First-principles data

COSc2 (10-10) in R-3m, rhombohedral, 4.6 Å slab / DFT (PBEsol) / surface formation energy 2.74 J/m^2
Au in Fm-3m / SevenNet-l3i5 (machine-learned potential) / longitudinal sound velocity vl (polycrystalline) 2.904 km/s / transverse sound velocity vt of the polycrystalline aggregate 0.739 km/s / Debye temperature derived from elastic moduli 95.60 K [experimental value: longitudinal speed of sound = 3240 m/s (293 K, hard-drawn), transverse speed of sound = 1.2 km/s (polycrystal, 295 K), Debye temperature = 165 K (fcc)]
IrRu5 in P-6m2, hexagonal / WC / density of states N(E) averaged over approximately EF ± 0.4 eV 0.830 states/eV per atom
C4PdPtRb4 (11-20) in P-3m1, trigonal, 10.7 Å slab / DFT (PBEsol) / electron affinity χ 1.21 eV
CdMg5O6 in C2/m, monoclinic / DFT (PBE) / closest atom–atom distance 2.068 Å
CsCl-type LaZn in Pm-3m, In substituting for Zn, 1 in 16 / DFT (PBEsol) / density of states N(E) averaged over approximately EF ± 0.4 eV 0.923 states/eV per atom
Al5NP4 (100) in Imm2, orthorhombic, 5.6 Å slab / PBE+D3(BJ) / electron affinity χ 4.89 eV
BrClZr (100) in P4/nmm, tetragonal, 11.6 Å slab / DFT (PBE) / computed bandgap energy 0.00 eV